{"compound": "orthorhombic PbAl2S4 (lead aluminum sulfide)", "space_group": "Cccm", "method": "r²SCAN+rVV10", "calculated direct band gap [eV]": 3.05}
{"compound": "rhombohedral Ac2CoScO6 (actinium cobalt scandium oxide)", "space_group": "R-3", "system": "spin polarization neglected", "method": "r²SCAN+U", "ρ_calc [g/cm3]": 8.68}
{"compound": "orthorhombic HF (hydrogen fluoride)", "space_group": "Cmcm", "method": "derived from diffusion Monte Carlo on cohesion (with LDA's fixed nodes, against r²SCAN+rVV10)", "DMC lowering of the cohesive energy [eV/atom]": -0.01}
{"compound": "MgAl2H8", "space_group": "P2", "method": "G₀W₀@r²SCAN", "calculated difference between the direct and fundamental G0W0 band gaps without excitonic effects [eV]": 0.32}
{"compound": "monoclinic C2N2S2 (thiocyanogen)", "space_group": "C2/c", "method": "r²SCAN+D4", "volume [A^3/atom]": 19}
{"compound": "tetragonal Li-Ga compound Li3Ga4", "space_group": "P-4m2", "method": "DFT (r2SCAN)", "shear elastic modulus [GPa]": 42, "modulus of elasticity [GPa]": 98}
{"compound": "orthorhombic Cs2NiSb2 (cesium nickel antimonide)", "space_group": "Pmma", "method": "hybrid DFT (HSE06)", "calculated direct band gap [eV]": 1.44}
{"compound": "hexagonal FeN (iron mononitride)", "space_group": "P6_3mc", "method": "DFT (r2SCAN)", "maximum on-site magnetic moment [μB]": 3.23, "J_s [T]": 0.00, "E(lowest non-FM order) − E(FM) [meV per magnetic atom]": -450}
{"compound": "hexagonal LuThTaO6 (lutetium thorium tantalum oxide)", "space_group": "P-6", "method": "hybrid DFT (HSE06)", "calculated VBM–CBM gap [eV]": 3.5}
{"compound": "tetragonal Hg2SnS4 (mercury tin sulfide)", "space_group": "I-4", "method": "hybrid DFT (HSE06)", "calculated direct band gap [eV]": 1.68}
{"compound": "monoclinic Sr2LiIO6", "space_group": "C2/m", "method": "DFT (r2SCAN)", "net magnetization [μ_B/atom]": 0.0}
{"compound": "tetragonal Mn4La5Si4H6", "space_group": "I4/mmm", "method": "DFT (r2SCAN)", "formation enthalpy [eV/atom]": -0.7}
{"compound": "orthorhombic Na2CuHgF7 (sodium copper mercury fluoride)", "space_group": "Imma", "method": "DFT (r2SCAN)", "net magnetization [μ_B/atom]": 0.0}
{"compound": "monoclinic SnCs4SeCl4", "space_group": "P2_1/m", "method": "hybrid DFT (HSE06)", "calculated VBM–CBM gap [eV]": 2.4}
{"compound": "TiPtSi", "space_group": "F-43m", "method": "r²SCAN+rVV10", "shear elastic modulus [GPa]": 78, "modulus of elasticity [GPa]": 206}
{"compound": "tetragonal Gd4Te7 (gadolinium telluride)", "space_group": "P-4m2", "method": "r²SCAN+rVV10", "ρ_calc [g/cm3]": 7.51, "signed distance to the hull of all other phases (positive above) [meV per atom]": 22, "cohesive energy [eV/atom]": 4.64, "total density of states (TDOS) at E_F [per eV per atom]": 0.11}
{"compound": "MgAgAl", "space_group": "Cmcm", "method": "DFT (r2SCAN)", "volume [A^3/atom]": 18}
{"compound": "NiSiN2", "space_group": "I212121", "method": "DFT (r2SCAN)", "formation enthalpy [eV/atom]": -0.6}
{"compound": "Ca2Yb2Sb2O", "space_group": "I4/mmm", "method": "r²SCAN+rVV10", "volume [A^3/atom]": 25}
{"compound": "trigonal NaPF6 (sodium hexafluorophosphate)", "space_group": "P-31c", "method": "hybrid DFT (HSE06)", "calculated VBM–CBM gap [eV]": 10.1}
{"compound": "hexagonal CaMg2AlN3 (calcium magnesium aluminum nitride)", "space_group": "P6_3mc", "method": "DFT (r2SCAN)", "volume [A^3/atom]": 12}
{"compound": "KNi3Te3", "space_group": "Immm", "method": "r²SCAN+rVV10", "calculated VBM–CBM gap [eV]": 0.0}
{"compound": "tetragonal Zr-Tc compound Zr4Tc", "space_group": "I4/m", "method": "DFT (PBE)", "net magnetization [μ_B/atom]": 0.0}
{"compound": "hexagonal Na-Ca-Cd compound Na2CaCd3", "space_group": "P6_3/mmc", "method": "DFT (PBE)", "ρ_calc [g/cm3]": 4.03, "signed distance to the hull of all other phases (positive above) [meV per atom]": 96, "cohesive energy [eV/atom]": 1.16, "total density of states (TDOS) at E_F [per eV per atom]": 0.44}
{"compound": "tetragonal Sc-Zr-Bi compound ScZrBi", "space_group": "I4/mmm", "method": "DFT (r2SCAN)", "shear elastic modulus [GPa]": 24, "modulus of elasticity [GPa]": 67}
{"compound": "orthorhombic Mn2YPO", "space_group": "Cmcm", "method": "r²SCAN+rVV10", "maximum on-site magnetic moment [μB]": 3.47, "J_s [T]": 0.11, "unsigned degree of spin polarisation at E_F [%]": 8}
{"compound": "trigonal Cs2AcN3Te2", "space_group": "P-3m1", "method": "r²SCAN+rVV10", "formation enthalpy [eV/atom]": -1.0}
{"compound": "tetragonal LiCuTe (lithium copper telluride)", "space_group": "P4/nmm", "method": "DFT (r2SCAN)", "net magnetization [μ_B/atom]": 0.0}
{"compound": "hexagonal KNbO3 (potassium niobate)", "space_group": "P6_3/mmc", "method": "DFT (r2SCAN)", "volume [A^3/atom]": 14, "expt.": "KNbO3 (P4mm): volume 12.98 Å³/atom (diffraction)"}
{"compound": "Cs2ReBr6", "space_group": "Fm-3m", "method": "r²SCAN+rVV10", "formation enthalpy [eV/atom]": -1.3}
{"compound": "monoclinic Li2TiO3 (lithium metatitanate)", "space_group": "C2/c", "method": "DFT (r2SCAN)", "volume [A^3/atom]": 9}
{"compound": "tetragonal Li5Mn2N4 (lithium manganese nitride)", "space_group": "P-42m", "method": "DFT (r2SCAN)", "calculated direct band gap [eV]": 0.80}